orthorhombic strontium thioaluminate (Cccm), germanium substitutional on aluminum, sublattice concentration 1/12
functional: PET-OMat-S+D3(BJ) (machine-learned potential)
substitutional energy: 2.60 eV

monoclinic BiSb₅SeTe₈ (Cm)
functional: DFT (LDA)
remark: doubtful: the gap is so narrow that the bands may be inverted
conduction-band effective mass: 0.12 mₑ

orthorhombic GeNiV (110) surface (Pnma), 4.6 Å slab
functional: DFT (r2SCAN)
E_vac − EF: 4.63 eV

tetragonal Cu₂Li₂S₄Ti (I4̄2m), neutral copper-site vacancy, 36-atom simulation cell
functional: hybrid DFT (HSE06)
remark: doubtful
net μ_spin per cell: 0.500 Bohr magnetons
maximum site-projected spin moment: 0.050 Bohr magnetons

YCo3Cu2 (P6/mmm), neutral Cu vacancy, 36-atom cell
functional: DFT (r2SCAN)
average outward movement of the atoms coordinating the defect site: -0.016 angstrom
largest host-atom relaxation distance: 0.225 angstrom

trigonal In₂NTi₆ (101̄0) surface (P3̄m1), 5.1 Å slab
functional: DFT (LDA)
calculated band gap: 0.00 eV

monoclinic Al₅As₆Ga₂InP₂ (Cm)
functional: hybrid DFT (HSE06)
calculated band gap: 1.91 eV

Cl₂Co₂O₃Te, selenium substitutional on oxygen (site 2 of 2) in a sheet, sublattice concentration 1/12
functional: hybrid DFT (HSE06)
remark: doubtful
electron affinity (EA): 5.16 eV

rutile TiO2 (P42/mnm), (110) surface, 13.0 Å film
functional: DFT (PBEsol)
VBM depth below vacuum: 7.41 eV
experimental value: ionisation energy = 8.2 eV ((110) face)

K2Sb2STeSe2 (P1)
functional: mBEEF
conduction-band effective mass: 0.38 mₑ

MgHfZrZn (P4mm), (110) surface, 4.4 Å film
functional: DFT (r2SCAN)
surface formation energy: 1.46 J m⁻²

hexagonal Ir₂Ti₃Zn₃ (P6̄2m), neutral interstitial zinc, 24-atom supercell, referenced to the pure elements
functional: DFT (r2SCAN)
E_f: -0.39 eV

orthorhombic Al₂O₆PbSn (Amm2)
functional: hybrid DFT (HSE06)
calculated band gap: 2.56 eV

monoclinic As₂GaSe₃Y₆ (C2/m), neutral yttrium-site vacancy (next to 2 As, 1 Ga and 3 Se), 36-atom supercell, referenced to the pure elements
functional: MS-PBEl
remark: doubtful: it includes the strain energy of another functional's geometry
E_f: 3.10 eV

orthorhombic CuS₂Sr (001) surface (Cmcm), 6.8 Å slab
functional: hybrid DFT (HSE06)
electronic DOS in a window of about ±0.2 eV centered on the Fermi energy: 0.766 states/eV per atom

monoclinic As₂K (010) surface (C2/m), 10.9 Å slab
functional: DFT (r2SCAN)
electron affinity (EA): 3.15 eV

triclinic Cl₄NV (P1̄), carbon substitutional on nitrogen, sublattice concentration 1/6
functional: HSE06+D3(BJ)
remark: doubtful: differences from other cells or methods may come from unequal k-meshes, smearings or other settings
maximum site-projected spin moment: 0.858 Bohr magnetons

orthorhombic S₂Sc₃Se (001) surface (Immm), 16.7 Å slab
functional: DFT (PBEsol)
E_vac − EF: 3.07 eV

cubic AuHf₄S₈ (F4̄3m)
functional: hybrid DFT (HSE06)
calculated band gap: 0.00 eV

monoclinic Se₆Sn₂Ta (C2/m), nanosheet, 1-layer-thick film
functional: MS-PBEl
E_vac − EF: 5.18 eV

rhombohedral GaNi₂Y (101̄0) surface (R3̄m), 11.8 Å slab
functional: DFT (r2SCAN)
electronic DOS in a window of about ±0.2 eV centered on the Fermi energy: 0.597 states/eV per atom

monoclinic Al₂In₆N₅P₃ (Cm), neutral interstitial nitrogen, 32-atom simulation cell
functional: DFT (r2SCAN)
electronic DOS in a window of about ±0.4 eV centered on the Fermi energy: 0.110 states/eV per atom

monoclinic MoReS₃Se (Cm), neutral sulfur-on-rhenium antisite defect (next to 6 S), 24-atom simulation cell
functional: HSE06+D3(BJ)
electronic DOS in a window of about ±0.4 eV centered on the Fermi energy: 0.219 states/eV per atom

cubic STeW (110) surface (F4̄3m), 9.0 Å slab
functional: DFT (r2SCAN)
average nearest-neighbor distance ⟨dNN⟩: 2.477 angstrom
z_max − z_min of the slab's atomic positions: 7.851 angstrom
minimum interatomic distance: 2.254 angstrom